Simulation summary

Ba₃SnO₄ [Pmn2₁], (100) slab
functional: r2SCAN
surface energy: 0.36 J/m2

MnZr₈Si₇O₃₂ [C2]
functional: PBE0
formation energy: -3.12 eV/atom

HoFeO3 [Pnma]
functional: HSE06
remark: 4f moments left out
magnetic moment: 0.00 μB/atom
experimental value: saturation moment per atom = 0.0082 μB (orthoferrite, in a saturating field, weak ferromagnetic moment of canted antiferromagnet)

zinc-blende InBi, (110) slab
functional: RPBE
remark: relaxed again to a volume 11% larger than its try's
adsorption energy of O by RPBE: 1.13 eV
adsorption energy of CO by RPBE: -0.03 eV
adsorption energy of O less that of CO by RPBE: 1.16 eV

Hf₂CoAl₃ [R3̄m]
functional: r2SCAN
largest atomic moment: 1.37 μB
magnetisation: 0.00 T
size of the spin polarisation at Fermi level: 0.00 %
lead of parallel spins over the best other order: -43 meV per magnetic atom

KCuZrSe₃ [Cmcm], (010) slab
functional: r2SCAN
surface energy: 0.30 J/m2

DyPaO₄ [P4/mmm]
functional: r2SCAN
depth of the self-trapped hole's level: 0.86 eV
hole self-trapping energy: 0.006 eV

Sr₄HfO₆ [R3̄c]
functional: r2SCAN
shear modulus: 52 GPa
Young's modulus: 132 GPa

LiSn4Te5 [C2/m]
functional: r2SCAN+rVV10
magnetic moment: 0.00 μB/atom

Hf6P2N [C2/m]
functional: r2SCAN
shear modulus: 94 GPa
Young's modulus: 237 GPa

Ti₆Pd₇Al₁₆ [Fm3̄m]
functional: r2SCAN
formation energy: -0.68 eV/atom

Lu₃Pt₄ [R3̄], (145̄0) slab
functional: r2SCAN
surface energy: 1.33 J/m2

BaNiGe [Pnma]
functional: LDA
formation energy: -0.55 eV/atom

MgFe₂O₄ [Imma]
functional: HSE06
volume: 10.4 Å³/atom
experimental value: MgFe2O4 (P4122): volume = 9.98 Å³/atom (diffraction)

Ag₇Zn₁₆AuB₈O₃₂ [I4̄2m], no spin
functional: r2SCANh
formation energy: -1.64 eV/atom

In₂GeSe [I4̄2d]
functional: HSE06
complexity factor of the holes in HSE06: 1.6
hole mass in HSE06, in the lightest direction: 0.73 mₑ
hole mass in HSE06, in the heaviest direction: 0.73 mₑ
least vertical distance from the holes' band to the next, near its edge, in HSE06: 0.02 eV
assured complexity factor of the holes in HSE06: 1.6
assured density-of-states mass of the holes in HSE06: 1.01 mₑ